{"compound": "NdAlSi2", "space_group": "P-3m1", "system": "+2.4% biaxial strain in the (0001) plane, other dimensions held", "method": "DFT-HSE06", "net moment [μB/atom]": 0.78}
{"compound": "TaZn7", "space_group": "Fm-3m", "method": "HSEsol", "volume [Å³/atom]": 14.7}
{"compound": "ErP", "space_group": "Fm-3m", "system": "+2.4% biaxial strain in the (110) plane", "method": "DFT-PBEsol", "remark": "not the ground state", "spin polarisation near the Fermi level [%]": -90.05, "largest spin moment on one atom [μB]": 2.677, "mean in-plane stress, positive in tension [GPa]": 3.254, "measured": "unstrained ErP (Fm-3m): ordered moment 5.7 μB (powder, for Er, neutron diffraction)"}
{"compound": "In2AlSb3", "space_group": "Cmcm", "method": "DFT (LDA)", "density of states within about 0.4 eV of the Fermi level [states/eV per atom]": 0.431}
{"compound": "Ga6InP6Sb", "space_group": "R3m", "method": "PET-OMat-S (machine-learned potential)", "energy of formation [eV/atom]": -0.31}
{"compound": "A15 Zr3Sn", "method": "DFT-r2SCAN", "Poisson's ratio (Hill average)": 0.318, "longitudinal speed of sound in a polycrystal [km/s]": 4.754, "transverse speed of sound in a polycrystal [km/s]": 2.455, "elastic Debye temperature [K]": 290.4}
{"compound": "Li4HF3", "space_group": "Pm-3m", "system": "+1.5% uniaxial strain along [111], other dimensions held", "method": "rSCAN", "hole mass (harmonic mean over directions) [m_e]": 2.164}
{"compound": "Ag2AlGaGeO6", "space_group": "C2", "method": "MACE-MPA-0 (machine-learned potential)", "volume [Å³/atom]": 12.9}
{"compound": "ordered GaP0.375Sb0.625", "space_group": "P3m1", "method": "DFT-r2SCAN", "density [g/cm³]": 5.120, "mean distance to the nearest neighbour [Å]": 2.497, "lattice constant a [Å]": 4.148, "lattice constant c [Å]": 27.41, "mean distance from the P site to its 4 nearest neighbours [Å]": 2.465}
{"compound": "CN6O", "space_group": "Pnma", "system": "+2.25% biaxial strain in the (001) plane, other dimensions held", "method": "HSE06+D3(BJ)", "calculated band gap [eV]": 4.94}
{"compound": "FePt3Ni4", "space_group": "Immm", "method": "PBEsol+SOC", "density of states within about 0.2 eV of the Fermi level [states/eV per atom]": 1.174, "largest spin moment on one atom [μB]": 3.032, "largest orbital moment on one atom, in size [μB]": 0.089}
{"compound": "Hf4NbVSe6Te6", "space_group": "P1", "method": "DFT-HSE06", "net moment [μB/atom]": 0.12}
{"compound": "VCrMnGe", "space_group": "F-43m", "system": "-1.2% uniaxial strain along [110]", "method": "r2SCAN-L", "remark": "doubtful", "density of states within about 0.2 eV of the Fermi level [states/eV per atom]": 0.644, "mean Fermi velocity [10⁵ m/s]": 2.160, "spin polarisation near the Fermi level [%]": -94.44, "largest spin moment on one atom [μB]": 1.562}
{"compound": "TiTaNb2W4", "space_group": "C2/m", "method": "PET-OMat-S (machine-learned potential)", "lowest optical phonon at the zone centre (negative if imaginary) [cm⁻¹]": 120.7}
{"compound": "Ba2Cu2Cd2S5", "space_group": "C2/m", "method": "DFT-PBEsol", "volume [Å³/atom]": 22.1}
{"compound": "TiB12", "space_group": "Fm-3m", "method": "DFT-PBEsol", "energy of formation [eV/atom]": -0.10}